{"compound": "cubic BaF2", "method": "DD-r2SCANH with spin-orbit coupling", "difference between the lowest direct and fundamental band gaps (E_dir − Eg) in DD-r2SCANH [eV]": 0.11}
{"compound": "Be3TaN3", "space_group": "P-6m2", "method": "PBE", "heat of formation [eV atom⁻¹]": -1.0}
{"compound": "Fe2CuLa4O12", "space_group": "P-1, No. 2", "method": "r2SCAN+U", "max. atomic moment [Bohr magnetons]": 3.62, "Js [T]": 0.35, "absolute DOS spin polarization at EF [%]": 99, "energy gain of the FM state over the most stable alternative spin configuration [meV per magnetic atom]": 23}
{"compound": "EuMgAg", "space_group": "Pnma", "method": "PBE", "magnetization M [μB/atom]": 0.0}
{"compound": "MnO", "space_group": "F-43m", "expt.": "MnO (Fm-3m): volume 10.99 Å³/atom (diffraction)", "method": "r2SCAN+U", "cell volume per atom [Å^3/atom]": 13}
{"compound": "CuNiF4", "space_group": "P21/c", "method": "r2SCAN", "magnetization M [μB/atom]": 0.2}
{"compound": "GaRh4Li3", "space_group": "Im-3m, No. 229", "method": "r2SCAN", "magnetization M [μB/atom]": 0.0}
{"compound": "CuMn2Ge", "space_group": "P4/nmm, No. 129", "method": "r2SCAN+rVV10", "density [g cm⁻³]": 7.86, "E_hull (compound itself excluded from the hull) [meV atom⁻¹]": 59, "cohesive energy [eV atom⁻¹]": 3.88, "density of states at the Fermi level [per eV per atom]": 0.37}
{"compound": "PbGaIr2Li4", "space_group": "I-42d, No. 122", "method": "PBE", "heat of formation [eV atom⁻¹]": -0.3}
{"compound": "Na2ZnS2", "space_group": "Ibam", "method": "PBE", "density [g cm⁻³]": 2.70, "E_hull (compound itself excluded from the hull) [meV atom⁻¹]": 7, "cohesive energy [eV atom⁻¹]": 2.87}
{"compound": "BiKCs2Br6", "space_group": "C2/m, No. 12", "method": "r2SCAN+rVV10", "density [g cm⁻³]": 4.14, "cohesive energy [eV atom⁻¹]": 2.98}
{"compound": "BaCu4AlGe3", "space_group": "Cmcm", "method": "r2SCAN", "magnetization M [μB/atom]": 0.0}